First-principles data

AlLiCs2Cl6 (Fm-3m) was studied in r²SCAN (remark: without LO-TO splitting), where its highest phonon wavenumber at q = 0 (without LO–TO splitting) equals 329 1/cm.

ZnPbMgSe3 (P3m1) was studied in HSE06, where its ΔH_f equals -0.84 eV per atom.

AuYS2 (P2/m) was studied in vdW-DF2 (remark: doubtful: it relaxed to a cell whose proportions differ from the given one's by over 8%), where its atomic volume equals 26.1 A^3/atom.

Cu2SrSi2 (I4/mmm) was studied in PBEsol, where its product of resistivity and electron mean free path along the c direction equals 9.992 10⁻¹⁶ Ω m².

Al3GaHf2 (R-3m) was studied in PET-MAD-S 1.6 (machine-learned potential) (remark: without LO-TO splitting), where its highest phonon wavenumber at q = 0 (without LO–TO splitting) equals 478 1/cm.

Within r²SCAN, CuBO2 (I-42d) is found to have a lowest Γ-point phonon frequency excluding acoustic modes (imaginary reported as negative) of 107.5 1/cm.

Within MS-B86bl, FeReB2 (Amm2) (at the lattice parameters of MnFeB2) is found to have a density of states within about 0.2 eV of the Fermi energy of 0.507 states/eV per atom, a mean Fermi velocity ⟨v_F⟩ of 3.980 10⁵ m/s, a spin polarization P close to the Fermi level of -32.67 % and a largest single-site spin moment (m_max) of 1.477 μB.

InNi2La (R-3m) was studied in PBEsol, where its θ_D^el equals 246.9 K.

Within PBEsol, dhcp Pd (P63/mmc) is found to have an energy relative to the face-centred cubic (fcc) structure of 13.06 meV/atom.

Mg3HgTe4 (Amm2) was studied in PBEsol, where its atomic volume equals 33.7 A^3/atom.

Rh2LaB2O (I4/mmm) ([110]–[001] shear strain: +1.5%) was studied in r²SCAN, where its lowest Γ-point phonon frequency excluding acoustic modes (imaginary reported as negative) equals 113.3 1/cm.

Within HSE06, TiSi2C3 (P3m1) (-3% uniaxial strain along [0001]) is found to have a computed band gap of 2.15 eV.

Within PBEsol, beta-Nb2C (P-31m) is found to have a lowest Γ-point phonon frequency excluding acoustic modes (imaginary reported as negative) of 144.0 1/cm.

Within HSE06, r-BN (uniaxial strain ε = +1.5% along [11-20]) is found to have a computed band gap of 5.32 eV. Experiment gives unstrained BN (3-layer polytype, R3m) an optical gap of 5.95 eV (8 K, micro-photoluminescence).

ZnMg3Cd2O6 (P1) was studied in PBEsol, where its electron effective mass m* equals 0.23 m₀.

NaK2RbBr4 (P2/m) (under biaxial strain of +3% in the (001) plane, other dimensions fixed) was studied in rev-vdW-DF2, where its strain-induced change in total energy equals 6.578 meV/atom and its average in-plane stress (σ_xx + σ_yy)/2 (tensile > 0) equals 0.923 GPa.

Sc2PtAg (P4/mmm) was studied in r²SCAN, where its product of resistivity and electron mean free path along the c direction equals 8.835 10⁻¹⁶ Ω m².

Al6SbAs5 (Cm) was studied in WC (remark: doubtful: the gap is so narrow that the bands may be crossed or inverted), where its computed band gap equals 0.04 eV.

Zr6AgIn (Pm-3) was studied in r²SCAN, where its lattice parameter a equals 5.589 Å, its volumetric mass density equals 7.326 g/cm3, its ⟨d_NN⟩ equals 2.851 Å and its average distance between Zr and its 14 nearest neighbours equals 3.247 Å.

Within PBEsol, Y2AlInO6 (Cm) (-3% biaxial strain in the (100) plane) is found to have a computed E_g^dir of 2.971 eV.

Within PBEsol, InSbO3 (R3m) (at a pressure of 6 GPa) (remark: without LO-TO splitting) is found to have a highest phonon wavenumber at q = 0 (without LO–TO splitting) of 708 1/cm.

Within HSE06+D3(BJ), In3GaSe2S2 (Cm) (remark: doubtful) is found to have an electron effective mass m* of 0.26 m₀.

BaSI (Immm) was studied in TASK, where its computed E_g^dir equals 3.731 eV.

Within r²SCAN, Sn2Pb3S2Se3 (R3m) is found to have a ΔH_f of -0.57 eV per atom.